ThCoSn4 (Cmcm, No. 63)
functional: DFT (r2SCAN)
density: 9.058 g/cm³
mean distance to the nearest neighbour: 2.768 Å
lattice constant a: 4.310 Å
lattice constant b: 19.92 Å
lattice constant c: 6.542 Å
mean distance from the Sn site to its first shell of neighbours: 3.096 Å

TaTi3Si4 (Pmmm, No. 47)
functional: DFT (PBEsol)
volume: 14.5 Å³/atom

FePdCo2 (I4/mmm, No. 139), +2.4% equibiaxial strain in (001)
functional: WC
net moment: 1.63 μB/atom

Al3Sn (P6_3/mmc, No. 194)
functional: rSCAN
remark: doubtful: it includes the strain energy of another functional's geometry
energy of formation: 0.24 eV/atom

Bi4CoNi3O12 (P-1, No. 2)
functional: PBE+U
largest spin moment on one atom: 2.680 μB

HfPtS4 (P2/m, No. 10), uniaxial [100] strain of +2%
functional: PBE+D3(BJ)
remark: without LO-TO splitting
top optical phonon: 345 cm-1

Ni2GeSi (Pmm2, No. 25), uniaxial [100] strain of +1.5%
functional: DFT (PBEsol)
lattice constant a: 3.118 Å
lattice constant b: 3.273 Å
lattice constant c: 14.22 Å
density: 7.487 g/cm³
mean distance to the nearest neighbour: 2.321 Å
shortest distance from Ge to its first shell of neighbours: 2.366 Å

HfIr2NiSi4 (Pm, No. 6)
functional: PET-OMat-S (machine-learned potential)
volume: 14.8 Å³/atom

AlB3N2As2 (Pmm2), at 4 GPa
functional: DFT (r2SCAN)
remark: doubtful
hole mass (harmonic mean over directions): 0.383 m_e

TiSnO4 (Pnc2, No. 30)
functional: GW (G₀W₀@PBEsol)
computed smallest direct gap: 4.243 eV

B3 AlP, -1% equibiaxial strain in (001)
functional: GW (G₀W₀@PBE)
computed smallest direct gap: 4.249 eV
observed: unstrained AlP (F-43m): smallest direct gap = 3.62 eV (experimental value from Madelung's handbook)

InAuAl2P4 (Pmm2, No. 25), uniaxial [010] strain of -2.4%
functional: DFT (PBEsol)
volume: 21.4 Å³/atom

MoPt2Si3 (Pmc2_1, No. 26), -1.5% [001] uniaxial strain, lateral dimensions fixed
functional: DFT (PBEsol)
density of states within about 0.4 eV of the Fermi level: 0.202 states/eV per atom
energy relative to the unstrained cell: 4.289 meV/atom
uniaxial stress, positive in tension: -6.195 GPa

MgBe2N2 (P-3m1, No. 164)
functional: PET-MAD-S 1.6 (machine-learned potential)
volume: 7.6 Å³/atom
observed: volume = 7.70 Å³/atom (diffraction)

Mo4SSe7 (Pm, No. 6), +1.5% (001) biaxial strain, out-of-plane dimension fixed
functional: GFN1-xTB (tight binding)
remark: doubtful: it relaxed to a cell whose proportions differ from the given one's by over 8%
hole mass (harmonic mean over directions): 1.259 m_e
energy relative to the unstrained cell: 4.439 meV/atom
mean in-plane stress, positive in tension: 2.291 GPa

Al2Ga2P3As (Pm), +0.8% uniaxial strain along [100]
functional: DFT (PBEsol)
volume: 21.0 Å³/atom